{"compound": "monoclinic Zn6GaAl3O12", "space_group": "Cm, #8", "system": "uniaxial ε_[001] = +2%, ε_⊥ = 0", "method": "PBE0", "computed energy band gap [eV]": 3.86}
{"compound": "B2 MgSc", "method": "LDA", "computed energy band gap [eV]": 0.00}
{"compound": "orthorhombic Ti2MoWCN", "space_group": "Imm2, #44", "system": "+1.5% (001) biaxial strain", "method": "rSCAN", "computed energy band gap [eV]": 0.00}
{"compound": "rhombohedral SrAl2B2O7", "space_group": "R32, #155", "method": "PBE0@PBE", "computed energy band gap [eV]": 7.21}
{"compound": "monoclinic InGa3P3As", "space_group": "Cm, #8", "system": "(001)-plane biaxial strain: -3%, cell clamped out of plane", "method": "HSE06@PBE", "computed energy band gap [eV]": 1.77}
{"compound": "2H-WSe2", "system": "+1% (0001) biaxial strain", "experiment": "unstrained WSe2 (2H, P63/mmc): band gap 1.2 eV (bulk, indirect)", "method": "LDA", "computed energy band gap [eV]": 0.84}
{"compound": "BiSbSe3", "system": "atomically thin sheet", "method": "PBE", "computed energy band gap [eV]": 0.62}
{"compound": "cubic NiPd2In", "space_group": "F-43m, #216", "system": "at 6 GPa", "method": "LAK", "computed energy band gap [eV]": 0.00}
{"compound": "LuCdAlC2", "space_group": "P-4m2", "method": "HSE06@PBE", "computed energy band gap [eV]": 1.24}
{"compound": "Pb3HgTaP4", "space_group": "P-43m", "system": "at 8 GPa", "method": "WC", "computed energy band gap [eV]": 0.00}
{"compound": "half-Heusler ScNiBi", "space_group": "F-43m", "method": "GW (G0W0 from PBE)", "computed energy band gap [eV]": 0.50}
{"compound": "rock-salt CdTe", "space_group": "Fm-3m", "system": "on the lattice of HgTe", "experiment": "unstrained CdTe (cubic, F-43m): band gap 1.44 eV (direct)", "method": "WC", "computed energy band gap [eV]": 0.00}
{"compound": "Bi2IBr", "space_group": "Cm", "system": "+4.5% shear strain between [100] and [010]", "experiment": "BiBr0.5I0.5 (alloy, C2/m): band gap 0.1 eV (77 K, laser ARPES on cleaved)", "method": "HSE06@PBE", "computed energy band gap [eV]": 0.81}
{"compound": "cubic CoCu", "space_group": "Pm-3m, #221", "method": "r2SCAN", "computed energy band gap [eV]": 0.00}
{"compound": "GeSi5N8", "space_group": "Pm", "system": "+1.5% uniaxial strain along [010]", "method": "PBE0@PBE", "computed energy band gap [eV]": 5.92}
{"compound": "trigonal WMo2ReS8", "space_group": "P3m1, #156", "method": "r2SCAN", "computed energy band gap [eV]": 0.00}